Computed values

hybrid DFT (HSE06) predicts that the (112̄0) MgZrN₂ surface in R3̄m (6.4 Å thick film) has an ionization potential (IP) of 4.60 eV.
r²SCAN+rVV10 gives a sheet of Ge2Sb4Se3Te5 in Cm (1 layer) (remark: doubtful) an ionization potential (IP) of 5.56 eV.
DFT (LDA) gives an atomically thin sheet of ordered GaSe₀.₅S₀.₅ in P3m1 (1-layer) (remark: doubtful) an ionization potential (IP) of 6.23 eV.
MS2 predicts that the (1 1 0) ordered chalcopyrite zinc tin diphosphide surface (7.9 Å thick film) has an ionization potential (IP) of 5.33 eV. In experiments on ZnSnP2 (I-42d), the ionisation energy is 5.2 eV.
DFT (r2SCAN) predicts that an atomically thin sheet of P (elemental phosphorus) has an ionization potential (IP) of 6.40 eV.
hybrid DFT (HSE06) gives the (0 0 1) tetragonal rutile tin(IV) oxide surface (9.7 Å thick film) an ionization potential (IP) of 7.77 eV. As measured, SnO2 (rutile, P42/mnm) has an ionisation energy of 8.5 eV.
SCAN gives an atomically thin sheet of PbSiCTe (remark: doubtful) an ionization potential (IP) of 4.36 eV.
DFT-PBEsol predicts that the (0 1 0) Al₅InP₆ surface in Cm (17.6 Å thick film) has an ionization potential (IP) of 5.64 eV.
PBE+U predicts that the (112̄0) O2-type lithium cobalt dioxide surface (4.2 Å thick film) has an ionization potential (IP) of 4.62 eV.
HSE06@PBE predicts that the (101) surface of rutile MgF2 in P42/mnm (5.2 Å film) has an ionization potential (IP) of 10.27 eV.
PBEsol+D3 predicts that the (11-20) surface of CuPt-ordered InGaAs2 in R3m (10.4 Å film) has an ionization potential (IP) of 4.85 eV.
DFT-PBE predicts that the (0 0 1) rock-salt zinc monoxide surface in Fm3̄m (6.4 Å thick film) has an ionization potential (IP) of 5.20 eV. In experiments on ZnO (P63mc), the ionisation energy is 7.92 eV.
WC gives an atomically thin sheet of LiOH (anhydrous lithium hydroxide) an ionization potential (IP) of 5.20 eV.
PBE+D3(BJ) predicts that the (112̄0) Cd₃Hg₂S₃Se₂ surface in R3m (4.3 Å thick film) has an ionization potential (IP) of 5.60 eV.
DFT (LDA) gives the (11-20) surface of Cd3ZnSe4 in P3m1 (4.2 Å film) an ionization potential (IP) of 6.06 eV.
DFT-PBEsol gives the (101̄0) 2H-aluminum monophosphide surface (16.7 Å thick film) an ionization potential (IP) of 5.69 eV.